DFT results

| compound | space group | theory | remark | result | expt. |
|---|---|---|---|---|---|
| K2TlAg3S3 | Cmcm | r2SCAN+rVV10 | - | net spin moment 0.0 μB/atom | - |
| Ta3Ni2RuSi3 | Amm2 | DFT (PBE) | - | mass density 11.10 g/cm^3; energy relative to competing phases 74 meV atom⁻¹; E_coh 6.65 eV atom⁻¹; DOS at E_F 0.63 per eV per atom | - |
| half-Heusler ZrPdPb | - | DFT (r2SCAN) | - | mass density 10.07 g/cm^3; energy relative to competing phases -106 meV atom⁻¹; E_coh 4.84 eV atom⁻¹ | - |
| Li3YSb2 | P-3m1 | DFT (PBE) | - | heat of formation -0.8 eV atom⁻¹ | - |
| β-MoSi2 | P6222 | DFT (PBE) | - | heat of formation -0.5 eV atom⁻¹ | MoSi2 (tetragonal, I4/mmm): formation enthalpy -131.8 kJ/mol, or -0.4553 eV/atom (298 K) |
| tetragonal SiS2 | - | hybrid DFT (HSE06) | - | calculated E_g^dir 4.04 eV | - |
| EuNi2Ru2B4 | P42mc | DFT (PBE) | - | maximum local magnetic moment 6.46 μ_B; J_s 0.00 T; abs((N_↑ − N_↓)/(N_↑ + N_↓)) at E_F 0.0 %; energy gain of the FM state over the most stable alternative spin configuration -1 meV per magnetic atom | - |
| η-MgZn2 | P63/mmc | DFT (r2SCAN) | - | mass density 5.36 g/cm^3; E_coh 1.72 eV atom⁻¹; DOS at E_F 0.21 per eV per atom | MgZn2 (η', distorted Ni2In (B8_2) type, P21/m): density 4.34 g/cm³ (density from lattice constants, precipitate in Al-Zn-Mg alloy, electron diffraction) |
| double perovskite Sm2NiIrO6 | - | hybrid DFT (HSE06) | 4f moments left out | net spin moment 0.3 μB/atom | - |
| CaMgNiH4 | P213 | DFT (r2SCAN) | - | heat of formation -0.5 eV atom⁻¹ | - |
| SrEu(CO3)2 | Pm | DFT (r2SCAN) | - | calculated band gap 0.9 eV | - |
| FeCr2S4 | P-3m1 | DFT (PBE) | - | net spin moment 0.3 μB/atom | FeCr2S4 (normal spinel, Fd-3m): saturation moment per atom 0.2686 μB (single crystal, 4.2 K, SQUID magnetometry) |